Calculated properties

At the DFT (LDA) level, a (010) slab of Ge<sub>2</sub>SeTe in No. 8 (12.1 Å thick film) shows an ionization potential of 5.11 eV.
At the PET-MAD-S 1.6 (machine-learned potential) level, Mg<sub>5</sub>Zn<sub>3</sub>O<sub>8</sub> in No. 139 shows a volume of 9.5 Å³ per atom.
At the HSE06@PBE level, a (010) slab of HZO (HfZrO<sub>4</sub>) in No. 11 (7.2 Å thick film) shows an ionization potential of 7.17 eV.
At the DFT (PBEsol) level, a (0001) surface slab of RuIr (film thickness ca. 9 Å, {0001} surface in the underlying hexagonal setting, Co substitution at the outermost Ir positions) shows a calculated band-gap energy of 0.00 eV.
At the GFN1-xTB (tight binding) level, GeSi4C5 in Imm2 shows a calculated largest spacing between adjacent energy levels near the Fermi level of 2.053 eV and a calculated gap between the highest occupied and lowest unoccupied levels of 2.053 eV.
According to vdW-DF-cx, a (110) slab of HfGeTe<sub>4</sub> in No. 36 (11.5 Å thick film) has a calculated min. direct gap of 0.558 eV.
According to r2SCAN+D4, magnesium thioaluminate (MgAl<sub>2</sub>S<sub>4</sub>) in No. 166 has a calculated min. direct gap of 2.868 eV. When MgAl2S4 (Pnma) is measured, the band gap is 4.14 eV (single crystal, 300 K, optical energy gap).
At the MACE-MPA-0 (machine-learned potential) level, a (110) slab of WMoGeSi<sub>3</sub> in No. 99 (4.6 Å thick film) shows a surface energy σ of 1.74 J/m².
According to DFT (r2SCAN), a (010) slab of TiVO<sub>4</sub> in No. 65 (12.9 Å thick film) has a density of states N(E) averaged over approximately E<sub>F</sub> ± 0.2 eV of 0.318 states/eV per atom, a DOS spin polarization near E<sub>F</sub> of 100 % and a maximum local spin moment of 0.888 Bohr magnetons.
According to rev-vdW-DF2, GeBi<sub>2</sub>S<sub>2</sub>Te<sub>2</sub> in No. 160 has an a-axis lattice constant of 4.157 angstrom, a lattice constant c of 39.85 angstrom, a ρ<sub>calc</sub> of 6.763 g/cm3, an avg. NN distance r<sub>NN</sub> of 2.880 angstrom and an average spacing between adjacent layers of 13.29 angstrom.
According to DFT (PBEsol), a (001) slab of HfMoSi in No. 62 (16.3 Å thick film) has a density of states N(E) averaged over approximately E<sub>F</sub> ± 0.2 eV of 0.507 states/eV per atom.
At the PET-OMat-S (machine-learned potential) level, a Ge<sub>Ga</sub> center (site 2 of 5) in Ga<sub>5</sub>Al<sub>3</sub>N<sub>8</sub> in No. 156 (1-in-15 replacement) shows a substitutional energy of 1.15 eV.
According to DFT (PBE), the (11-20) surface of CaPbTe2 in R-3m (9.0 Å film) has an ionization potential of 4.67 eV.
At the DFT (PBE) level, a (010) slab of Si<sub>3</sub>GeC<sub>2</sub> in No. 9 (15.2 Å thick film) shows a work function φ of 4.85 eV.
According to DFT (LDA), bronze-phase titanium dioxide has an a-axis lattice constant of 12.06 angstrom, a b lattice parameter of 3.698 angstrom, a lattice constant c of 6.472 angstrom, a ρ<sub>calc</sub> of 3.842 g/cm3, an avg. NN distance r<sub>NN</sub> of 1.836 angstrom and a β (conventional cell) of 107.0 °. Experiment gives it a = 12.179, b = 3.741, c = 6.525 Å (powder, diffraction, on the paper's own axes) and a density of 3.73 g/cm³ (TiO2(B), monoclinic).
At the DFT (r2SCAN) level, the (010) surface of Ti2CN in C2/m (7.5 Å film) shows a density of states N(E) averaged over approximately E<sub>F</sub> ± 0.2 eV of 0.342 states/eV per atom.
According to r2SCAN+rVV10, an As<sub>Te</sub> center (site 3 of 9) in Bi<sub>2</sub>Sb<sub>4</sub>Te<sub>9</sub> in No. 1 (1-in-18 replacement) (remark: doubtful: it includes the strain energy of another functional's geometry) has a substitutional energy of 0.89 eV.
According to HSE06@PBE, a (0001) surface slab of magnesium oxide (MgO) (thickness t ≈ 11 Å) has a calculated band-gap energy of 4.88 eV.
According to DFT (PBEsol), a neutral Vac<sub>K</sub> center (site 1 of 2) in K<sub>3</sub>TaNb<sub>2</sub>O<sub>9</sub> in No. 38 (30-atom supercell, elemental reference states) has a defect formation energy of 4.52 eV.
At the HSE06@PBE level, orthorhombic-II zirconia shows a calculated band-gap energy of 4.78 eV. When ZrO2 (phase not stated) is measured, the band gap is 5.6 eV (nominal reported gap).
According to DFT (PBEsol), a neutral P<sub>Hf</sub> center in TiP-type hafnium phosphide (hafnium-rich, 32 atoms/cell) has a defect formation energy of 6.48 eV.
At the DFT (r2SCAN) level, C substituting for N (site 3 of 3) in HfTi4N5 in R-3m (20% C) shows a density of states N(E) averaged over approximately E<sub>F</sub> ± 0.4 eV of 0.368 states/eV per atom.
At the DFT (PBE) level, In<sub>3</sub>Ga<sub>2</sub>As<sub>5</sub> in No. 8 shows an a-axis lattice constant of 14.11 angstrom, a b lattice parameter of 4.249 angstrom, a lattice constant c of 10.41 angstrom, a ρ<sub>calc</sub> of 5.248 g/cm3, an avg. NN distance r<sub>NN</sub> of 2.547 angstrom and a β (conventional cell) of 119.5 °.
According to DFT (PBEsol), a neutral Se-on-S antisite (site 1 of 3) in Tl8SeS4Te3 in Cmm2 (32-atom cell) has a mean outward displacement of first-shell atoms from the defect site of 0.018 angstrom and a maximum displacement of a host atom from its unrelaxed position of 0.060 angstrom.